monoclinic Ag3Sn4 (C2/m); DFT-r2SCAN; product of resistivity and electron mean free path along the least favourable axis: 12.3 ×10⁻¹⁶ Ω m²
orthorhombic Ti2PtCu3 (Fddd); DFT-r2SCAN; optical absorption per unit volume of a small spherical particle in water between 400 and 700 nm: 13 μm²/μm³; optical absorption per unit volume of a small spherical particle in water between 700 and 1350 nm: 5.4 μm²/μm³
tetragonal ScHfSb (I4/mmm); DFT-r2SCAN; wavelength of the reflectance dip: 490 nm; reflectance R(λ_dip): 34 %
tetragonal Ta5Ir4Pd (P4/mmm); DFT-r2SCAN; nearest-neighbour Ta–Ir distance: 2.77 Å; shortest Pd–Pd bond length: 2.85 Å
hexagonal LaPuCl6 (P-6); r2SCAN+U; computed energy band gap: 1.66 eV
monoclinic C7H16B9N (Cc); r2SCAN+rVV10; nearest-neighbour H–N distance: 1.02 Å; nearest-neighbour C–H distance: 1.08 Å; nearest-neighbour H–B distance: 1.18 Å; nearest-neighbour C–N distance: 1.35 Å; shortest C–C bond length: 1.37 Å
rhombohedral Y2Pt6ZnB (R-3m); DFT-r2SCAN; number of 4d electrons per yttrium atom in filled states: 1.9; mean energy of the filled yttrium 4d states measured from the Fermi level: -3.06 eV; number of 5d electrons per platinum atom in filled states: 9.0; mean energy of the filled platinum 5d states measured from the Fermi level: -3.39 eV; number of 3d electrons per zinc atom in filled states: 9.9; mean energy of the filled zinc 3d states measured from the Fermi level: -7.35 eV
monoclinic Cr3N2 (C2/m); DFT-r2SCAN; number of 3d electrons per chromium atom in filled states: 4.7; mean energy of the filled chromium 3d states measured from the Fermi level: -2.75 eV; number of 2p electrons per nitrogen atom in filled states: 4.2; mean energy of the filled nitrogen 2p states measured from the Fermi level: -5.78 eV
monoclinic In5AtBr4 (C2/m); r2SCAN+rVV10; number of 5s electrons per indium atom in filled states: 1.8; In 5s-band center vs. VBM (occupied states): -3.53 eV; number of 5p electrons per indium atom in filled states: 1.0; number of 6p electrons per astatine atom in filled states: 5.1; At 6p-band center vs. VBM (occupied states): -2.42 eV; number of 4p electrons per bromine atom in filled states: 5.3
orthorhombic Rh3Si4 (Pnma); DFT-r2SCAN; bare Drude plasma energy: 3.25 eV; minimum Drude plasma frequency over polarization directions: 1.95 eV; lowest plasmon frequency: 20.99 eV; αs (opaque sample): 55 %; T_lum (film thickness 10 nm): 25 %; spectral width of the indefinite-permittivity range: 0.04 eV
C4H14N2O10Te2V2 (P21/c); r2SCAN+U+rVV10; average net Bader charge per N atom: -1.17 e; average net Bader charge per H atom: 0.24 e; average net Bader charge per V atom: 2.27 e; average net Bader charge per C atom: 0.15 e; average net Bader charge per O atom: -1.11 e; average net Bader charge per Te atom: 2.42 e
trigonal BaCu3GaS4 (P3_221); DFT-r2SCAN; r2SCAN Eg w/o SOC: 1.48 eV [experiment: band gap = 2.2 eV (UV-vis diffuse reflectance)]